Computed values

r2SCAN gives orthorhombic SrNi₂Si in Pmmn, No. 59 a density of 5.273 g/cm³, a mean distance to the nearest neighbour of 2.491 Å, a lattice constant a of 3.993 Å, a lattice constant b of 6.482 Å, a lattice constant c of 5.672 Å and a mean distance from the Sr site to its 14 nearest neighbours of 3.323 Å. As measured, it has a = 4.03, b = 6.512, c = 5.684 Å (X-ray diffraction, on the paper's own axes). r2SCAN predicts that Ba4Tl3InBi3As in Cm has a calculated band gap of 0.84 eV. r2SCAN gives tetragonal LaLuCu₂O₂Se₂ in P4mm, No. 99 (-1.6% uniaxial deformation along [100]) a lattice constant c of 8.840 Å, a density of 7.771 g/cm³, a mean distance to the nearest neighbour of 2.363 Å, a shortest distance from Se to its first shell of neighbours of 2.481 Å, a longest distance from Se to its first shell of neighbours of 2.514 Å and a mean transverse strain of 0.483 %. PET-MAD-S 1.6 (machine-learned potential) predicts that TiNbZn2 in P4/mmm (remark: without LO-TO splitting) has a highest zone-center phonon of 293 cm⁻¹.